Simulation summary

Within DFT-HSE06, tetragonal AgLiHgSiTe$_{4}$ (I$\bar{4}$) is found to have a density of 5.720 g/cm³, a mean distance to the nearest neighbour of 2.625 Å, a lattice constant a of 6.240 Å, a lattice constant c of 12.73 Å and a mean distance from the Te site to its 4 nearest neighbours of 2.726 Å.
Measurements on AgGaTe2 (chalcopyrite, I-42d) find a density of 6.05 g/cm³ (X-ray). Within r2SCAN+rVV10, AgGaTe2 (P3m1) is found to have a density of 6.212 g/cm³, a mean distance to the nearest neighbour of 2.617 Å, a lattice constant a of 4.075 Å, a lattice constant c of 16.09 Å and a mean distance from the Ag site to its 4 nearest neighbours of 2.717 Å.
Within DFT-r2SCAN, tetragonal TaVSi$_{2}$P$_{2}$ (P4mm) is found to have a density of 6.842 g/cm³, a mean distance to the nearest neighbour of 2.485 Å, a lattice constant a of 3.366 Å, a lattice constant c of 7.497 Å and a mean distance from the P site to its 9 nearest neighbours of 2.700 Å.
Within DFT-r2SCAN, tetragonal RhPd$_{2}$Sn (P4/mmm) is found to have a density of 11.49 g/cm³, a mean distance to the nearest neighbour of 2.773 Å, a lattice constant a of 3.921 Å, a lattice constant c of 4.085 Å and a mean distance from the Pd site to its 12 nearest neighbours of 2.812 Å.
In experiments on Lu2O3 (Ia-3), the density is 9.4 g/cm³ (powder). Within DFT-PBEsol, B-type Lu$_{2}$O$_{3}$ is found to have a density of 10.42 g/cm³, a mean distance to the nearest neighbour of 2.174 Å, a lattice constant a of 13.67 Å, a lattice constant b of 3.376 Å, a lattice constant c of 8.379 Å and a β of the conventional cell of 100.4 °.
Within DFT-r2SCAN, CdHg2TeSSe (P21) is found to have a density of 6.955 g/cm³, a mean distance to the nearest neighbour of 2.621 Å, a lattice constant a of 7.583 Å, a lattice constant b of 7.191 Å, a lattice constant c of 7.600 Å and a β of the conventional cell of 119.9 °.
rhombohedral Fe$_{5}$CoTe$_{6}$ (R$\bar{3}$) was studied in DFT-r2SCAN, where its density equals 7.574 g/cm³, its mean distance to the nearest neighbour equals 2.630 Å, its lattice constant a equals 7.344 Å, its lattice constant c equals 15.54 Å, its mean distance from Co to its 8 nearest neighbours equals 2.729 Å and its mean distance from Fe to its 8 nearest neighbours equals 2.725 Å.
rhombohedral Ag$_{2}$MgSnCl$_{6}$ (R3) was studied in DFT-r2SCAN, where its density equals 3.851 g/cm³, its mean distance to the nearest neighbour equals 2.576 Å, its lattice constant a equals 6.818 Å, its lattice constant c equals 18.36 Å and its mean distance from the Mg site to its 6 nearest neighbours equals 2.525 Å.
Within DFT-r2SCAN, InGa4PBi4 (R3m) is found to have a density of 6.788 g/cm³, a mean distance to the nearest neighbour of 2.677 Å, a lattice constant a of 4.422 Å, a lattice constant c of 54.64 Å and a mean distance from the Bi site to its 4 nearest neighbours of 2.753 Å.
Experiment gives SrAl2H2 (P-3m1) a = 4.528, c = 4.721 Å. Within DFT-PBEsol, trigonal SrAl$_{2}$H$_{2}$ (P$\bar{3}$m1) is found to have a density of 2.979 g/cm³, a mean distance to the nearest neighbour of 1.909 Å, a lattice constant a of 4.508 Å, a lattice constant c of 4.549 Å and a mean distance from the Al site to its first shell of neighbours of 1.729 Å.
Within DFT-r2SCAN, CaMgZn2Ga (I-4m2) is found to have a density of 4.349 g/cm³, a mean distance to the nearest neighbour of 2.685 Å, a lattice constant a of 4.236 Å, a lattice constant c of 11.27 Å and a mean distance from the Ga site to its 4 nearest neighbours of 2.652 Å.
monoclinic CsK$_{2}$TlF$_{4}$ (Cm) was studied in DFT-r2SCAN, where its density equals 4.582 g/cm³, its mean distance to the nearest neighbour equals 2.620 Å, its lattice constant a equals 7.962 Å, its lattice constant b equals 7.983 Å, its lattice constant c equals 5.605 Å and its β of the conventional cell equals 90.45 °.